{"formula": "CaMg₆La", "sg": "#187", "xc": "LDA", "remark": "doubtful: it includes the strain energy of another functional's geometry", "formation energy per atom [eV per atom]": -0.09}
{"formula": "K₂TlTaSe₄", "sg": "#121", "case": "(001)-plane biaxial strain: -3.6%, cell clamped out of plane", "xc": "PBEsol", "static dielectric constant": 12.8}
{"formula": "Cu₃AgCl₄", "sg": "#121", "case": "-1.6% equibiaxial strain in (001)", "xc": "LDA", "E_strained − E_unstrained [meV atom⁻¹]": 0.774, "average in-plane stress (σxx + σyy)/2 (tensile > 0) [GPa]": -0.381}
{"formula": "La₂Ni₂Al", "sg": "#71", "xc": "AM05", "remark": "doubtful: it includes the strain energy of another functional's geometry", "formation energy per atom [eV per atom]": -0.40}
{"formula": "Ga₂Al₂N₃As", "sg": "#156", "case": "pressure: 5 GPa", "xc": "MS2", "volume [A^3/atom]": 12.6}
{"formula": "Sr₄NiPtCu₂P₄", "sg": "#44", "case": "+1% equibiaxial strain in (001)", "xc": "r²SCAN+SOC", "remark": "doubtful", "density of electronic states g(E) within roughly 0.4 eV on either side of the Fermi level [states/eV per atom]": 0.305}
{"formula": "NbNiAl", "sg": "#216", "xc": "MACE-MPA-0 (machine-learned potential)", "Hill shear modulus [GPa]": 62.50, "Young's modulus (Voigt–Reuss–Hill average) [GPa]": 164.0, "second-order elastic constant C11 [GPa]": 228.3, "second-order elastic constant C12 [GPa]": 103.8, "second-order elastic constant C44 [GPa]": 62.66, "isotropic Poisson ratio (VRH)": 0.312}
{"formula": "Ag₄Hg", "sg": "#71", "xc": "PET-MAD-S 1.6 (machine-learned potential)", "bulk elastic modulus [GPa]": 82}
{"formula": "Al₅P₄Sb", "sg": "#82", "xc": "v2-sregTM", "hole effective mass (harmonic mean over directions) [m_0]": 0.362}
{"formula": "Mg₂Al₂S₂Se₃", "sg": "#164", "xc": "r²SCAN0", "computed Eg [eV]": 3.44}
{"formula": "MgZn₃O₄", "sg": "#215", "case": "pressure: 2 GPa", "xc": "PBEsol+D3(BJ)", "computed minimum vertical band gap [eV]": 1.289, "measured": "MgZn3O4 (alloy, P63mc): band gap 3.83 eV (film, optical absorption)"}
{"formula": "Sr2RuGaN", "sg": "P4/mmm", "xc": "optPBE-vdW", "volume [A^3/atom]": 22.5}
{"formula": "TaRh", "sg": "#123", "case": "using the VRh cell parameters", "xc": "OFR2", "density of electronic states g(E) within roughly 0.2 eV on either side of the Fermi level [states/eV per atom]": 0.611, "mean Fermi velocity ⟨vF⟩ [10⁵ m/s]": 7.483}
{"formula": "Tl2SBr5Cl", "sg": "I4mm", "xc": "LDA", "electron effective mass m* [m_0]": 0.28}
{"formula": "CsTaOBr₂Cl₂", "sg": "#5", "xc": "r2SCAN", "volume [A^3/atom]": 28.5}
{"formula": "Sn₂Sb₂Te₄Se", "sg": "#8", "xc": "LAK", "computed Eg [eV]": 0.00}
{"formula": "half-Heusler TaFeSb", "sg": "F-43m", "case": "+0.8% biaxial strain in the (111) plane", "xc": "r2SCAN", "unit cell dimension a [Å]": 5.934, "D_calc [g/cm3]": 11.40, "mean nearest-neighbour (NN) spacing [Å]": 2.545, "shortest Fe nearest-neighbour distance [Å]": 2.539, "d_max from Fe to its first coordination shell [Å]": 2.580, "out-of-plane strain normal to (111) [%]": -0.698, "measured": "unstrained TaFeSb (cubic half-Heusler, F-43m): a = 5.938 Å (ceramic, powder XRD)"}
{"formula": "Li₂SnS₃", "sg": "#44", "xc": "PET-MAD-S 1.6 (machine-learned potential)", "bulk elastic modulus [GPa]": 34}
{"formula": "In₂NP", "sg": "#26", "xc": "PBEsol+D3(BJ)", "formation energy per atom [eV per atom]": -0.03}
{"formula": "LiZnAsO₄", "sg": "#82", "case": "using the LiZnPO₄ cell parameters", "xc": "HSE06", "computed Eg [eV]": 5.33}
{"formula": "Li₄SrSb₂", "sg": "#166", "case": "sheared by +1.5% between the [11̄00] and [0001] axes", "xc": "HSE06", "computed minimum vertical band gap [eV]": 2.054, "E_strained − E_unstrained [meV atom⁻¹]": 0.330, "shear stress component [GPa]": 0.305}
{"formula": "Be₄Se₃O", "sg": "#215", "case": "ε = +2% along [110], all other strain components zero", "xc": "SOGGA11-X", "computed minimum vertical band gap [eV]": 4.451}
{"formula": "LaZnGaAl2", "sg": "Imm2", "xc": "MS2", "remark": "doubtful: it includes the strain energy of another functional's geometry", "formation energy per atom [eV per atom]": -0.48}
{"formula": "AgAl7", "sg": "Cmmm", "xc": "LDA", "volume [A^3/atom]": 15.9}